Within HSE06, Ta3Nb2Mo (Cmmm) is found to have a mean atomic volume of 17.5 A^3/atom.
Within r²SCAN, TaNb2AsBi2 (Imm2) is found to have a density ρ of 11.21 g/cm³, an average distance from each atom to its closest neighbor of 2.761 Å, a unit-cell edge length a of 3.666 Å, a cell length b of 3.667 Å, a unit-cell parameter c of 37.88 Å and a mean distance between the bismuth site and the 6 closest atoms of 2.847 Å.
Within PBEsol+D3(BJ), Ba2SnPbO6 (C2/m) (+1% uniaxial strain along [100]) is found to have a mean atomic volume of 15.0 A^3/atom.
In experiments on unstrained NbS2 (phase not stated), the band gap is 0 eV (a metal, no gap). Within PBEsol+DMFT, 3R-niobium(IV) sulfide (R3m, No. 160) ((0001) biaxial strain, ε = -1%) is found to have a calculated VBM–CBM gap of 0.00 eV.
Within PET-OMat-S (machine-learned potential), rhombohedral InGa2BP4 (R3m, No. 160) ((0001) biaxial strain, ε = +1%) is found to have a lowest zone-center optical phonon frequency (negative if imaginary) of 49.93 cm⁻¹.
orthorhombic LiZrNO (Pmmn, No. 59) was studied in DD-PBE0, where its calculated direct gap E_g,dir equals 2.883 eV.
tetragonal NbV2Pd3 (P4/mmm, No. 123) was studied in OFR2 (remark: doubtful: it includes the strain energy of another functional's geometry), where its ΔE_f equals -0.23 eV per atom.
monoclinic rubidium hydroselenide (P21/m, No. 11) was studied in r²SCAN, where its ΔE_f equals -0.83 eV per atom.
wurtzite beryllium telluride was studied in PET-MAD-S 1.6 (machine-learned potential), where its lattice thermal conductivity (κ_xx + κ_yy + κ_zz)/3 at room temperature equals 52.80 W/(m·K), its phonon thermal conductivity perpendicular to the c-axis at room temperature equals 52.72 W/(m·K), its κ_L along the c axis at room temperature equals 52.97 W/(m·K) and its average κ_L at room temperature (isotopically pure) equals 83.66 W/(m·K).
Within mBEEF, orthorhombic MoGe (Cmcm, No. 63) is found to have a mean atomic volume of 15.0 A^3/atom.
Within PBEsol, tetragonal Zr3BC3 (P4/mmm, No. 123) is found to have a lowest zone-center optical phonon frequency (negative if imaginary) of 136.8 cm⁻¹, an ab-plane electron-phonon resistivity at room temperature of 24.59 μΩ cm, a phonon contribution to the c-axis resistivity at room temperature of 42.22 μΩ cm, an electron-phonon coupling constant λ of 0.467 and a conduction-electron mean free path at room temperature of 8.509 nm.
TiMo3S2Se6 (P3m1) was studied in r2SCAN+D3(BJ), where its lowest zone-center optical phonon frequency (negative if imaginary) equals 17.30 cm⁻¹.
In the lab, Co2FeGa (Fm-3m) shows a saturation moment per atom of 1.292 μB. tetragonal Co2FeGa (P4/mmm, No. 123) was studied in LDA, where its net spin moment equals 1.17 μB per atom.
cubic CsKGeCl6 (F-43m, No. 216) was studied in PBEsol, where its calculated VBM–CBM gap equals 2.01 eV.
HfIrAuIn (F-43m) was studied in PBEsol, where its mean density of states in a window of roughly ±0.2 eV centred on E_F equals 0.547 states/eV per atom, its average v_F equals 5.395 10⁵ m/s, its C11 equals 177.0 GPa, its C12 equals 180.7 GPa, its C44 equals 63.66 GPa and its free-carrier plasma energy averaged over all directions equals 4.994 eV.
monoclinic AlIn3S4Se2 (Cm, No. 8) was studied in r2SCAN+D4 (remark: doubtful: it includes the strain energy of another functional's geometry), where its ΔE_f equals -0.84 eV per atom.
Within r²SCAN, orthorhombic KNa2P (Pmmn, No. 59) ((001) biaxial strain, ε = -0.75%) (remark: without LO-TO splitting) is found to have a maximum zone-center phonon frequency (no LO-TO splitting) of 240 cm⁻¹.
monoclinic Pb2BiNbO6 (C2/m, No. 12) was studied in r²SCAN, where its ΔE_f equals -1.81 eV per atom.
orthorhombic InAl3P3As (Amm2, No. 38) was studied in MACE-MPA-0+D3(BJ) (machine-learned potential), where its max. Γ phonon freq. (computed cell) equals 433.2 cm⁻¹.
Within optB88-vdW, orthorhombic W2Cr3Fe (Amm2, No. 38) is found to have a mean density of states in a window of roughly ±0.2 eV centred on E_F of 1.016 states/eV per atom, a spin polarization near the Fermi level of 31.51 % and a maximum local spin moment of 1.672 Bohr magnetons.
tetragonal CsAgMgTe2 (I-4m2, No. 119) (+3% uniaxial deformation along [100], cell otherwise fixed) was studied in HSE06, where its calculated direct gap E_g,dir equals 2.337 eV.
Within HSE12s, ScPt2Ga4 (R-3m) is found to have a mean density of states in a window of roughly ±0.2 eV centred on E_F of 0.168 states/eV per atom.
As measured, unstrained CaO (NaCl structure, Fm-3m) has a smallest direct gap of 6.88 eV (2 K, at X). Within LDA, rock-salt CaO (Fm-3m) (-1.5% uniaxial strain along [110]) is found to have a calculated direct gap E_g,dir of 3.742 eV.
tetragonal BaYSe2F (P4/mmm, No. 123) was studied in r²SCAN, where its static dielectric constant κ equals 26.5.
Within r2SCAN+SOC, tetragonal CaCo2Si2N (I4/mmm, No. 139) is found to have a mean density of states in a window of roughly ±0.2 eV centred on E_F of 0.586 states/eV per atom.
Within PBEsol, TaWCr2 (Fm-3m) is found to have a C44 of 84.62 GPa, a ν (Hill average) of 0.322, a longitudinal sound velocity v_l (polycrystalline) of 5.453 km/s, a S-wave velocity of the polycrystalline material of 2.792 km/s and a Debye temperature (elastic) of 387.7 K.
Within PBEsol, chalcopyrite zinc germanium diarsenide (I-42d, No. 122) (-3% uniaxial deformation along [100]) is found to have a strain energy of 4.465 meV atom⁻¹ and a tension-positive uniaxial stress of -2.069 GPa.
Within PBEsol, cubic TiNi3 (Pm-3m, No. 221) (in the TiIr3 lattice) (remark: doubtful: the average over energy may be far from the value at the Fermi level itself, and can even change the other way) is found to have a mean density of states in a window of roughly ±0.2 eV centred on E_F of 1.005 states/eV per atom and an average v_F of 1.181 10⁵ m/s.
orthorhombic MgHgS2 (Pmc21, No. 26) was studied in PBEsol (remark: doubtful), where its static dielectric constant κ equals 11.3.
rhombohedral Cd4HgS4Se (R3m, No. 160) was studied in WC, where its mean atomic volume equals 25.2 A^3/atom.
Within PET-OMat-S (machine-learned potential), HfRhNiCu (Pmmm) (-1.6% biaxial strain in the (001) plane) is found to have a lowest zone-center optical phonon frequency (negative if imaginary) of 121.8 cm⁻¹.
Within HSE06, eta-AuSn4 (Ccce) (-1.6% biaxial strain in the (010) plane) (remark: doubtful) is found to have a strain energy of 2.572 meV atom⁻¹.